DFT results

At the DFT-r2SCAN level, a tetragonal Ba1 Ho2 O5 Pd1(212) slab [P4/mbm, no. 127] (remark: may be polar) shows an E_surf of 1.5 J m⁻². At the DFT-r2SCAN level, hexagonal Ge1 Ni1 [P6/mmm, no. 191] (no spin) shows an average volume per atom of 14 Å³ per atom. In the lab, Ge1 Ni1 (Pnma) shows a volume of 13.40 Å³/atom (diffraction). According to r²SCAN+rVV10, RaBeSe2 [C2/m] has a ρ of 6.17 g/cm³, an E_compound − E_competing phases of 54 meV/atom and a cohesive energy (E_coh) of 4.28 eV atom⁻¹. According to r²SCAN+rVV10, a hexagonal Hf2 S1(0001) slab [P6₃/mmc, no. 194] has an E_surf of 1.7 J m⁻². At the DFT-r2SCAN level, hexagonal Al1 N2 Ta1 [P6₃/mmc, no. 194] shows a magnetic moment per atom of 0.0 Bohr magnetons per atom. At the DFT-HSE06 level, kyawthuite (BiSbO₄) shows a calculated lowest direct bandgap of 4.41 eV. At the DFT code (PBEsol) level, SiO2: α-quartz with 1 N and 1 O added, in charge state −2, structure ce223d shows a net change in energy since the start of -0.63 eV. According to DFT-r2SCAN, tetragonal Ir2 Ni2 Os1 Pt1 [P4/mmm, no. 123] has an average volume per atom of 13 Å³ per atom. At the DFT-r2SCAN level, monoclinic Al1 F5 Pb1 [C2/c, no. 15] shows a ρ of 5.98 g/cm³, an E_compound − E_competing phases of 34 meV/atom and a cohesive energy (E_coh) of 4.84 eV atom⁻¹. According to r²SCAN+rVV10, tetragonal Ba1 Na1 Rh1 Si1 [P4/nmm, no. 129] has an average volume per atom of 30 Å³ per atom. According to r²SCAN hyperfine tensors in a cluster-correlation expansion, SV⁰ in 3C-SiC with back Ge, 1.1% ¹³C and 0.56% ²⁹Si has a T_2* of 3.51 µs and a T_2,echo of 2.81 ms. According to DFT-HSE06, tetragonal Cu1 N2 P1 [I4̄2d, no. 122] has a calculated energy band gap of 3.3 eV. According to DFT-HSE06, monoclinic O6 Re1 V1 [C2, no. 5] has a calculated lowest direct bandgap of 3.02 eV. According to DFT-r2SCAN, Ni3Ga2Al [Cmcm] has a magnetic moment per atom of 0.0 Bohr magnetons per atom. At the r²SCAN+rVV10 level, monoclinic Al1 Ca1 I3 Te1 [P2₁/m, no. 11] shows an average volume per atom of 38 Å³ per atom. According to a learned potential, Reuss's bound at 300 K, on a structure that the potential relaxed and DFT didn't, Li11Ir7Pt4Ga22 [C2/m] has a Reuss-averaged bulk modulus B_R at 300 K (ML potential) of 123.7 GPa. At the HSE06+D3 level, BiCl3 [R-3] shows a magnetic moment per atom of 0.0 Bohr magnetons per atom. At the TASK level, tetragonal Ba2 F1 O3 Y1 [P4/nmm, no. 129] shows a calculated E_g^dir − E_g (TASK) of 0.00 eV. At the r²SCAN+rVV10 level, orthorhombic Ba1 Bi1 Cl1 O2 [Cmcm, no. 63] shows a calculated energy band gap of 3.7 eV. As measured, it has a band gap of 3.71 eV (powder, UV-vis diffuse reflectance). According to VASP (PBEsol with hybrid band edges), GaAs with 40% GaP, doped with 10^17.9 cm⁻³ Zn, grown at 1000 °C with anion share 0.7 has a log₁₀ of the free-hole density n_h in cm⁻³ of 17.81, an acceptor level above the valence band maximum of 0.0314 eV and a dopant supersaturation of -1.09 eV. At the DFT code (r²SCAN, Freysoldt) level, monovacancy (3-fold site) in HfO₂ of thickness 3 nm atop SiO₂ of thickness 3.5 nm shows a binding energy of 0.000 eV, a memory window ΔV_th of 4.34 V, a log10 retention time (s) of 7.08 and a log₁₀(t_erase/s) of -0.696. At the r²SCAN+rVV10 level, NbO2Cl [P21/m] shows a magnetic moment per atom of 0.0 Bohr magnetons per atom. At the the study of adsorption in HSE06 (starting from r²SCAN's structures) level, a tetragonal As4 Cu3 Mg4(001) slab [P4̄2m, no. 111] shows an E_ads(H) from HSE06 of 0.07 eV. According to DFT-r2SCAN, tetragonal Be1 Ca1 O2 [I4̄2d, no. 122] has a heat of formation of -2.9 eV atom⁻¹. At the DFT code (LDA) level, Si(111) terminated with 2/3 ML CH₃ and 1/3 ML SiH₃ under −3% strain (remark: counted from the hydrogen-terminated face) shows a Δ(surface stress) of -0.441 N/m. According to r²SCAN+rVV10, Ba2Se2S [I41md] has an E_compound − E_competing phases of 26 meV/atom. According to effective-mass theory with HSE06 parameters and dopant level, GaAs:Ge ([Ge] = 2×10¹³ cm⁻³, ε = +0.3%) (remark: the next with an even envelope) has an energy difference between the ground state and the next level of 13.0 meV. According to DFT-HSE06, monoclinic Cl6 In1 Tl1 [C2, no. 5] has a calculated energy band gap of 3.6 eV. At the r²SCAN+D4 level, orthorhombic O4 Sb2 Zn1 [Pbcn, no. 60] shows a ρ of 5.79 g/cm³ and an E_compound − E_competing phases of 48 meV/atom. At the RPBE level, Cu(111) (ε = −1%, T = 165 °C, p = 100 Pa) (remark: counted from water less hydrogen) shows an energy of O* of 1.10 eV. At the HSE with spin-orbit coupling, exact exchange interpolated by composition level, Ga₃InAs₄ with +1.4% applied strain shows an energy offset of the lowest satellite valley (X or L) of 0.588 eV. At the vdW-DF-cx level, monoclinic Cl6 Li2 Pd1 [C2/m, no. 12] shows a ρ of 2.64 g/cm³ and an E_compound − E_competing phases of 66 meV/atom.